Computed values

WMo3Se8 (space group No. 25) was studied in HSE06@PBE, where its computed smallest direct gap equals 1.524 eV.

Within PBE0@PBE, Ca2MgF6 (space group No. 71) is found to have a computed smallest direct gap of 9.905 eV.

Sc3In2N5 (space group No. 139) (-1% equibiaxial strain in (001)) was studied in PBE0, where its computed smallest direct gap equals 2.103 eV.

MgCdZn4O6 (space group No. 146) was studied in PW91, where its computed smallest direct gap equals 0.997 eV.

Within PBE0, NaKHgTe2 (space group No. 115) (in the unit cell of NaAgHgTe2) is found to have a computed smallest direct gap of 1.873 eV.

GeSi3O8 (space group No. 143) (at a pressure of 6 GPa) was studied in HSE06@PBE, where its computed smallest direct gap equals 7.023 eV.

Within r2SCAN+rVV10, LiAgCl2 (space group No. 166) (-3% [0001] uniaxial strain) is found to have a computed smallest direct gap of 3.583 eV.

Within DFT (PBEsol), KYSi2O6 (space group No. 121) is found to have a computed smallest direct gap of 3.669 eV.

SnGe5 (space group No. 4) was studied in DFT-LDA, where its computed smallest direct gap equals 0.370 eV.

Al3P2As (space group No. 44) (-2.25% axial strain along [001] at fixed cross-section) was studied in GW (G₀W₀@PBE), where its computed smallest direct gap equals 2.284 eV.

CsCl-type RbI (space group No. 221) (-2% equibiaxial strain in (001)) was studied in RPBE, where its computed smallest direct gap equals 3.602 eV. When unstrained RbI (rocksalt, Fm-3m) is measured, the band gap is 6.1 eV.

Within AM05, Y2In3AlN6 (space group Cm) (on the lattice of Y2Sc3AlN6) is found to have a computed smallest direct gap of 0.731 eV.

Sc4Al3N7 (space group No. 71) (biaxially strained by +2.4% in the (001) plane, cell otherwise fixed) was studied in DFT (PBEsol), where its computed smallest direct gap equals 0.860 eV.

TaVO5 (space group No. 11) (+2.4% equibiaxial strain in (001)) was studied in rev-vdW-DF2, where its computed smallest direct gap equals 2.048 eV.

Within HSE06@PBE, SnSi5 (space group No. 119) is found to have a computed smallest direct gap of 0.853 eV.

A sheet of WS2 (-1% biaxial strain in its plane) was studied in PBE+SOC, where its computed smallest direct gap equals 1.681 eV.

A 2D form of WSSe (in-plane ε_xx = ε_yy = -1.2%) was studied in WC, where its computed smallest direct gap equals 1.981 eV.

Within HSE06@PBE, In2GaP3 (space group No. 44) (+1.5% axial strain along [100] at fixed cross-section) is found to have a computed smallest direct gap of 1.690 eV.

Nb2O5 (space group No. 10) was studied in PBE0+D3(BJ), where its computed smallest direct gap equals 4.583 eV. When Nb2O5 (orthorhombic, Pbam) is measured, the band gap is 3.5 eV.

Pb2SSe (space group R-3m) (started as Cm) was studied in DFT (r2SCAN), where its computed smallest direct gap equals 0.688 eV. Experimentally, PbS0.5Se0.5 (alloy, Fm-3m) has a band gap of 0.33 eV (300 K).

Mg2HfGeO6 (space group R3) (+2.25% biaxial strain in the (0001) plane, other dimensions held) was studied in HSE06@PBE, where its computed smallest direct gap equals 4.962 eV.

Within PBE+U, V2O5 (space group No. 12) (in the unit cell of Nb2O5) is found to have a computed smallest direct gap of 1.340 eV. Experiment gives unstrained V2O5 (Pmmn) a smallest direct gap of 2.3 eV (powder, diffuse reflectance).

Within HSEsol, Ga3PAs2 (space group P3m1) is found to have a computed smallest direct gap of 1.662 eV.

Within DFT (PBEsol), Ga3AlP3As (space group No. 8) (-1.5% equibiaxial strain in (010)) is found to have a computed smallest direct gap of 1.420 eV.